First-principles data

Calculations on SrBi$_{2}$O$_{4}$ (space group C2/m) ((100) plane strained biaxially by -3%, remaining dimensions unchanged) with BLYP+D3 yield a reciprocal of the direction-averaged inverse hole effective mass of 1.657 m_e. With SCAN, we obtain for HfZrSe$_{2}$Te$_{2}$ (space group P$\bar{3}$m1) (-1% biaxial strain parallel to (0001)) an electronic DOS in a window of about ±0.4 eV centered on the Fermi energy of 0.203 states/eV per atom. With r2SCAN+rVV10, we obtain for HfSSe (space group P6$_{3}$mc) an enthalpy of formation of -1.72 eV atom⁻¹. Calculations on Mg$_{2}$ZnAl (space group P6$_{3}$/mmc) with SevenNet-l3i5 (machine-learned potential) yield a bulk modulus K of 43 GPa. Calculations on NbRu$_{6}$Si$_{5}$ (space group Cmmm) with HSE03 yield a V/N of 12.9 Å^3/atom. With LDA+U, we obtain for MnSe (space group P$\bar{3}$m1) (-2% biaxial strain parallel to (0001)) a theoretical E$_{g}$ (direct) of 1.816 eV. In the lab, MnSe (F-43m) shows a band gap of 3.4 eV (film). With EAM (force field), we obtain for CoPdNi$_{6}$ (space group P$\bar{6}$m2) (remark: without LO-TO splitting) an ω$_{max}$(Γ) of 294 cm^-1. With rev-vdW-DF2, we obtain for PdO2F2 (space group P-1) a length of lattice vector a of 4.768 angstrom, a lattice parameter b of 5.450 angstrom, a unit-cell parameter c of 5.688 angstrom, a density of 4.574 g/cm³ and an average nearest-neighbour interatomic distance of 1.726 angstrom. With HSE06, we obtain for ScTiCo$_{2}$ (space group P4/mmm) (remark: doubtful) a magnetic moment per atom of 0.27 μ_B/atom. With PBEsol, we obtain for RbKHfCl$_{6}$ (space group I$\bar{4}$) a Hill-averaged shear modulus G$_{H}$ of 4.37 GPa, a VRH Young's modulus of 11.56 GPa, a C$_{11}$ of 19.64 GPa, a C$_{12}$ of 5.40 GPa and a C$_{13}$ of 7.84 GPa. Calculations on MnFe$_{8}$Pt$_{3}$ (space group Pmmm) with PBEsol (remark: not the ground state) yield an electronic DOS in a window of about ±0.4 eV centered on the Fermi energy of 1.364 states/eV per atom, a spin polarisation of the electronic states near the Fermi level of -13.66 % and a largest single-site spin moment (m$_{max}$) of 2.635 Bohr magnetons. Calculations on Pt$_{3}$HgIn$_{2}$ (space group P4/mmm) with r²SCAN (remark: doubtful: the cell is unstable against strain in DFT) yield a C$_{11}$ of 123.2 GPa, a C$_{12}$ of 188.7 GPa, a C$_{13}$ of 151.9 GPa, a C$_{33}$ of 169.5 GPa and a C$_{44}$ of 35.99 GPa. Calculations on In$_{5}$Ga$_{3}$As$_{8}$ (space group Pmm2) (Pmm2 ordering, 38% unlike pairs) with r²SCAN (remark: doubtful: the gap is so narrow that the bands may be inverted) yield a m$_{e}$* of 0.02 m_e. Calculations on NbPtNi$_{2}$Al$_{4}$ (space group R3m) with HSE06 yield a V/N of 13.8 Å^3/atom. Calculations on WIr$_{5}$Al$_{4}$ (space group P4/mmm) with vdW-DF3-opt1 yield an electronic DOS in a window of about ±0.2 eV centered on the Fermi energy of 0.282 states/eV per atom. Calculations on CsFe$_{2}$Bi$_{2}$ (space group I4/mmm) with PBEsol yield a lowest zone-center optical phonon frequency (negative if imaginary) of 50.25 cm^-1. Calculations on La4PdAg3 (space group Pmm2) (-0.75% biaxial strain in the (001) plane) with PBEsol yield an electronic DOS in a window of about ±0.2 eV centered on the Fermi energy of 0.991 states/eV per atom, a strain energy of 0.506 meV/atom and an average of the two in-plane principal stresses (tension taken as positive) of -0.387 GPa. Calculations on ScTaCoSi$_{2}$ (space group C2/m) with r²SCAN yield a length of lattice vector a of 9.502 angstrom, a lattice parameter b of 3.877 angstrom, a unit-cell parameter c of 9.105 angstrom, a density of 7.706 g/cm³, an average nearest-neighbour interatomic distance of 2.402 angstrom and a lattice parameter β (conventional cell) of 118.8 °. With r²SCAN, we obtain for Ca$_{2}$Au$_{3}$Ga (space group R$\bar{3}$m) an enthalpy of formation of -0.67 eV atom⁻¹. With PET-MAD-S 1.6 (machine-learned potential), we obtain for Mg$_{6}$RhPt$_{5}$ (space group Cmmm) a Hill-averaged shear modulus G$_{H}$ of 38.86 GPa, a VRH Young's modulus of 104.8 GPa, a Hill-averaged Poisson ratio of 0.348, a polycrystalline longitudinal sound velocity of 3.880 km/s, a transverse acoustic velocity v$_{T}$ in polycrystalline form of 1.873 km/s and a θ$_{D}$ from elastic constants of 252.5 K. Calculations on FeNi2Te4 (space group C2/m) with PBEsol yield a shortest bond length from Ni to its first coordination sphere of 2.542 angstrom and a longest Ni–neighbour distance in the first coordination sphere of 2.737 angstrom. With PET-OMat-S (machine-learned potential), we obtain for Cu$_{7}$Ni (space group Fm$\bar{3}$m) a bulk modulus K of 152 GPa. Calculations on La2Ni4Al3Si (space group P-4m2) (on the lattice of La2Pd4Al3Si) with PBEsol (remark: doubtful) yield an electronic DOS in a window of about ±0.2 eV centered on the Fermi energy of 0.769 states/eV per atom. With PBEsol, we obtain for Nb$_{6}$MoPd (space group Pmmm) an electronic DOS in a window of about ±0.4 eV centered on the Fermi energy of 0.836 states/eV per atom and a configurational energy (I4/mmm ordering taken as zero) of -23.58 meV/atom. With HSE06, we obtain for Ti$_{3}$Se$_{4}$ (space group C2/m) (strained +3.6% in shear between [010] and [001]) (remark: doubtful) a theoretical band-gap energy of 0.00 eV. As measured, unstrained Ti3Se4 (C2/m) has a band gap of 0 eV (metallic, no gap). With HSE06, we obtain for CuAu$_{3}$Ag$_{2}$In$_{4}$Sn$_{2}$ (space group Amm2) (remark: doubtful: it includes the strain energy of another functional's geometry) a configurational energy (Fmm2 ordering taken as zero) of 3.492 meV/atom. Calculations on La$_{2}$Ni$_{4}$CuSi$_{3}$ (space group P$\bar{4}$m2) (-1.5% biaxial strain parallel to (110)) with PBEsol yield an electronic DOS in a window of about ±0.2 eV centered on the Fermi energy of 0.675 states/eV per atom, a strain energy of 1.954 meV/atom and an average of the two in-plane principal stresses (tension taken as positive) of -1.607 GPa. Calculations on Pb$_{3}$Si$_{3}$N$_{8}$ (space group P$\bar{6}$) with PBEsol yield a Hill-averaged shear modulus G$_{H}$ of 51.14 GPa, a VRH Young's modulus of 131.1 GPa, a C$_{11}$ of 163.9 GPa, a C$_{12}$ of 76.57 GPa, a C$_{13}$ of 35.60 GPa and a C$_{33}$ of 287.1 GPa. Calculations on CuAu-I-type PtMn (+0.75% uniaxial strain parallel to [100]) with HSE06 (remark: doubtful: the run may have ended in a false, metastable or unconverged electronic or spin state) yield an electronic DOS in a window of about ±0.4 eV centered on the Fermi energy of 0.240 states/eV per atom and a largest single-site spin moment (m$_{max}$) of 4.414 Bohr magnetons. Experiment gives unstrained PtMn (P4/mmm) an ordered moment of 4.3 μB (for Mn, atomically ordered). Calculations on P$_{3}$Se$_{3}$O$_{2}$ (space group I4/mmm) with rev-vdW-DF2 yield a V/N of 16.3 Å^3/atom. Calculations on Ruddlesden-Popper Ba$_{4}$Zr$_{3}$S$_{10}$ (space group I4/mmm) with PBE0 yield a V/N of 26.3 Å^3/atom. With r²SCAN, we obtain for URhGa$_{5}$ (space group P4/mmm) a V/N of 17.6 Å^3/atom.